Simulation summary

IrIn5 (I4/mcm) by r2SCAN meta-GGA => average volume per atom 22.6 Å3/atom
Th3Hg2C (Cmmm) by r2SCAN meta-GGA => average volume per atom 25.2 Å3/atom
dugganite-type Pb3Zn3V2TeO14 by r2SCAN+rVV10 => average volume per atom 14.3 Å3/atom; vs measured: volume = 14.47 Å³/atom (293 K, diffraction)
Ruddlesden-Popper Ba2SnO4 by r2SCANh => average volume per atom 16.3 Å3/atom; vs measured: volume = 16.17 Å³/atom (diffraction)
ZnGaPS (R3m) by optB86b-vdW => average volume per atom 20.2 Å3/atom
Sc3Al (P63/mmc) by r2SCAN meta-GGA => average volume per atom 21.8 Å3/atom
Ca8PdAu4 (R-3m) by r2SCAN meta-GGA => average volume per atom 31.5 Å3/atom
Sr3SiO (Pnma) by r2SCAN+rVV10 => average volume per atom 25.3 Å3/atom; vs measured: volume = 25.54 Å³/atom (diffraction)
spinel ZnIn2O4 (Fd-3m) by HSEsol => average volume per atom 12.4 Å3/atom
Cs2WO4 (Pnma) by r2SCAN+rVV10 => average volume per atom 22.6 Å3/atom
SrCu9Zn2 (I41/amd) by r2SCAN meta-GGA => average volume per atom 14.0 Å3/atom
Au4Se5S (Pmmn) by r2SCAN meta-GGA => average volume per atom 22.9 Å3/atom
cubic Li2S by r2SCAN+rVV10 => average volume per atom 15.2 Å3/atom; vs measured: volume = 15.62 Å³/atom (diffraction)
BaZnPb (P63/mmc) by vdW-DF3-opt2 => average volume per atom 32.5 Å3/atom; vs measured: volume = 32.34 Å³/atom (diffraction)
CaNi3(CO3)4 (R32) by r2SCAN+U => average volume per atom 10.0 Å3/atom
Pd3Ag5 (Cmmm) by r2SCAN+rVV10 => average volume per atom 16.0 Å3/atom
Pb2HgO2Cl2 (C2/m) by HSEsol => average volume per atom 21.5 Å3/atom
Hf6ON2 (P-31m) by r2SCAN meta-GGA => average volume per atom 15.4 Å3/atom
Gd7Pt2Te2 (Imm2) by r2SCAN meta-GGA => average volume per atom 28.3 Å3/atom
HfB (Cmcm) by r2SCAN meta-GGA => average volume per atom 12.9 Å3/atom
WAl (P4/nmm) by r2SCAN meta-GGA => average volume per atom 15.3 Å3/atom
layered perovskite Ca3Ti2O7 by HSE06+D3 => average volume per atom 11.5 Å3/atom
ZrAsTe (Immm) by r2SCAN+D4 => average volume per atom 23.9 Å3/atom
La2NiGaSn5 (Amm2) by r2SCAN meta-GGA => average volume per atom 25.9 Å3/atom